We ran DFT (PBEsol) on the SmOBr (100) surface (P4/nmm) (7.8 Å film) and found that its surface energy σ is 0.7 J/m².

We ran SevenNet-0 (machine-learned potential) on Ba3Al2Ge2 (Immm) and found that its bulk elastic modulus is 29 GPa.

When the Mn3TaTi2 (110) surface (P4/mmm) (8.4 Å film) is calculated with N12, the E_vac − EF is 4.3 eV.

When a neutral Ca antisite on the Pd site (10-fold site) in Pd6Ca2As3 (P31m) (33-atom cell, from the pure elements) is calculated with r2SCAN meta-GGA, the E_f is -0.1 eV.

When ZnSrO2 (P3121) is calculated with DD-RSH-CAM, the theoretical widest band gap in the vicinity of the Fermi level is 5.531 eV and the theoretical E_LUMO − E_HOMO is 5.531 eV. As measured, ZnSrO2 (Pnma) has a band gap of 3.95 eV (nanostructure, optical absorption edge).

We ran HSE06 hybrid DFT on the Sc2PBi (11-20) surface (P63/mmc) (3.8 Å film) and found that its EA is 4.4 eV.

We ran MS1 on Co3N (P6322) and found that its near-Fermi-level density of states (DOS, window half-width ≈ 0.4 eV) is 0.676 states/eV per atom, its spin polarization near EF is -24.41 % and its maximum local spin moment is 1.130 Bohr magnetons.

When Fe4YP10Se2 (P1) (far pair) is calculated with r2SCAN meta-GGA, the pair binding energy (negative = bound) is 0.825 eV.

When AlTa2C (Cmcm) is calculated with SOGGA, the near-Fermi-level density of states (DOS, window half-width ≈ 0.4 eV) is 0.335 states/eV per atom.

We ran DFT (PBEsol) on a neutral In vacancy in Sr2InSbO6 (P21/c) (40-atom cell, from the pure elements) and found that its E_f is 8.3 eV.

When a Zn dopant on a Ga site (site 2 of 3) in AlGa5Sb6 (Pmm2) (1 in 10) is calculated with rVV10 (remark: doubtful: it includes the strain energy of another functional's geometry), the substitutional energy is 0.3 eV.

We ran r²SCAN+rVV10 on As substituting for O (site 5 of 5) in Ba2NiTe4O10Cl2 (P-1) (1 in 20) and found that its total magnetic moment per cell is 3 Bohr magnetons and its maximum local spin moment is 1.639 Bohr magnetons.

We ran rev-vdW-DF2 on Li substituting for Ga in SC16 GaAs (Pa-3) (1 in 32) (remark: doubtful: it includes the strain energy of another functional's geometry) and found that its substitutional energy is 0.1 eV.

When the NiIrY2 (110) surface (Fm-3m) (4.8 Å film) is calculated with r2SCAN meta-GGA, the near-Fermi-level density of states (DOS, window half-width ≈ 0.2 eV) is 0.632 states/eV per atom.

We ran r²SCAN+rVV10 on Cd substituting for Ga (site 2 of 2) in GaSH (P1) (1 in 8) (remark: doubtful: the cell isn't fully relaxed) and found that its total magnetic moment per cell is 1 Bohr magnetons and its maximum local spin moment is 0.105 Bohr magnetons.

When the AgScSe2 (10-10) surface (P-3m1) (13.4 Å film) is calculated with DFT-LDA, the EA is 4.9 eV.